Simulation summary

## BeHgZnTe<sub>3</sub> (Imm2, no. 44)
MACE-MPA-0 (machine-learned potential) results
remark: without LO-TO splitting
top zone-centre optical mode: 465 cm-1

## Li<sub>2</sub>SrTiO<sub>4</sub> (I-42m, no. 121)
PBEsol+D3(BJ) results
effective mass of electrons: 2.05 mₑ

## Mg<sub>2</sub>SiO<sub>4</sub> (Fd-3m, no. 227), uniaxial [111] strain of +3%
DFT (r2SCAN) results
mean atomic volume: 9 A^3/atom
measured: unstrained Mg2SiO4 (Fd-3m): volume = 9.36 Å³/atom (diffraction)

## PbTaO<sub>3</sub> (Pm-3m, no. 221)
DFT (PBEsol) results
calculated E<sub>g</sub>: 0.0 eV

## HfTaNbC3 (Imm2), -1.5% uniaxial strain along [100]
BEEF-vdW results
density of states N(E) averaged over approximately E<sub>F</sub> ± 0.2 eV: 0.303 states/eV per atom

## Ba<sub>3</sub>SrMg<sub>4</sub> (Im-3m, no. 229)
DFT (PBEsol) results
density of states N(E) averaged over approximately E<sub>F</sub> ± 0.4 eV: 0.948 states/eV per atom
Voigt–Reuss–Hill shear modulus: 11.02 GPa
polycrystalline Young's modulus (Hill): 27.65 GPa
highest phonon frequency at q = 0 for the cell used in the calculation: 161.0 cm-1
mixing energy relative to BaMg and SrMg in the Pmma structure: 2.702 meV per atom
Poisson's ratio (Voigt–Reuss–Hill average): 0.255

## Ag<sub>2</sub>GaAlO<sub>4</sub> (Pmma, no. 51)
DFT (PBEsol) results
remark: doubtful
hole conductivity effective mass (directional harmonic mean): 1.551 mₑ

## alpha-Zn<sub>2</sub>V<sub>2</sub>O<sub>7</sub>
DFT (r2SCAN) results
remark: without LO-TO splitting
top zone-centre optical mode: 980 cm-1

## YNiGa (P-6m2, no. 187)
optPBE-vdW results
formation energy: -0.6 eV per atom

## CaBi2TiO6 (R3)
PBEsol+U results
effective mass of electrons: 0.87 mₑ

## SrRhCl<sub>6</sub> (R-3m, no. 166)
SevenNet-l3i5 (machine-learned potential) results
remark: doubtful: it relaxed to a cell whose proportions differ from the given one's by over 8%
mean atomic volume: 31 A^3/atom

## Zn<sub>2</sub>F<sub>3</sub>I (Cm, no. 8)
HSE06+D3 results
calculated E<sub>g</sub>: 4.3 eV

## AlN
hybrid DFT (HSE06) results
calculated E<sub>g</sub>: 5.6 eV
measured: band gap = 6.0 eV (direct)

## SnHfO3 (R3m)
PBEsol on HSE06 bands + SOC results
mean mobility of electrons over crystal directions at 300 K: 98.55 cm²/Vs
300 K electron mobility parallel to the basal plane: 97.34 cm²/Vs
electron mobility parallel to c at 300 K: 101.0 cm²/Vs

## NiAs-type ScTe, biaxially strained by +1% in the (11-20) plane
MACE-MPA-0 (machine-learned potential) results
mean atomic volume: 26 A^3/atom

## Pb<sub>4</sub>S<sub>2</sub>SeTe (I-42m, no. 121)
DFT (r2SCAN) results
lowest zone-center optical phonon frequency (negative if imaginary): -29.35 cm-1

## Cs<sub>5</sub>AgCl<sub>4</sub> (I4/mmm, no. 139)
evGW0@r2SCAN results
calculated E<sub>g</sub>: 3.6 eV

## SrPtZn (P6<sub>3</sub>/mmc, no. 194)
DFT (PBEsol) results
mean atomic volume: 23 A^3/atom

## In<sub>2</sub>CuGa<sub>3</sub>O<sub>6</sub> (C2/m, no. 12), biaxially strained by +3% in the (001) plane
DFT (r2SCAN) results
mean atomic volume: 13 A^3/atom

## KMg<sub>4</sub>PAs<sub>2</sub> (P4/mmm, no. 123)
optPBE-vdW results
calculated smallest direct gap: 1.436 eV

## Ga<sub>2</sub>Al<sub>2</sub>P<sub>3</sub>Sb (Cm, no. 8)
DFT (LDA) results
calculated E<sub>g</sub>: 0.6 eV

## Al<sub>5</sub>NP<sub>3</sub>As (Imm2, no. 44)
DFT (LDA) results
formation energy: -0.7 eV per atom

## YScIn<sub>2</sub>N<sub>4</sub> (P2/m, no. 10), biaxially strained by +1.2% in the (001) plane
DFT (r2SCAN) results
lattice parameter a: 5.715 Å
unit-cell parameter b: 3.387 Å
cell length c: 5.772 Å
density: 6.651 g/cc
mean nearest-neighbour distance: 2.334 Å
shortest center-to-vertex distance in the N coordination polyhedron: 2.306 Å

## Cd<sub>2</sub>HgZnS<sub>4</sub> (R3m, no. 160), uniaxial [1-100] strain of +1%
DFT (r2SCAN) results
remark: without LO-TO splitting
top zone-centre optical mode: 322 cm-1

## Cu<sub>2</sub>Ag (Fd-3m, no. 227)
rMS-RPBEl results
remark: doubtful: the average over energy may be far from the value at the Fermi level itself, and can even change the other way
density of states N(E) averaged over approximately E<sub>F</sub> ± 0.2 eV: 0.325 states/eV per atom

## CTe<sub>2</sub> (R-3c, no. 167)
rev-vdW-DF2 results
calculated E<sub>g</sub>: 1.0 eV

## Cs2TeBr4I2 (C2/m)
DFT (r2SCAN) results
lowest zone-center optical phonon frequency (negative if imaginary): 16.04 cm-1
ε<sub>∞</sub> (isotropic average): 4.081
static refractive index n(0) averaged over directions: 2.020

## Ag2ZnPbTe4 (I-42m)
PET-MAD-S 1.6 (machine-learned potential) results
Voigt–Reuss–Hill shear modulus: 11.65 GPa
polycrystalline Young's modulus (Hill): 31.99 GPa
elastic tensor component C<sub>11</sub>: 50.45 GPa
elastic tensor component C<sub>12</sub>: 35.86 GPa
elastic tensor component C<sub>13</sub>: 38.19 GPa
elastic tensor component C<sub>33</sub>: 50.29 GPa

## FrCdCl<sub>3</sub> (P6<sub>3</sub>/mmc, no. 194)
PET-MAD-S 1.6 (machine-learned potential) results
elastic tensor component C<sub>44</sub>: 4.26 GPa
Poisson's ratio (Voigt–Reuss–Hill average): 0.310

## Y<sub>3</sub>AuNiCuAl<sub>3</sub> (P-6, no. 174)
PET-OMat-S (machine-learned potential) results
remark: without LO-TO splitting
top zone-centre optical mode: 261 cm-1

## SrGe<sub>4</sub>O<sub>9</sub> (C2, no. 5)
DFT (PBEsol) results
θ<sub>D</sub>^el: 454.1 K

## theta-Al<sub>2</sub>Cu
DFT (PBEsol) results
remark: without LO-TO splitting
top zone-centre optical mode: 324 cm-1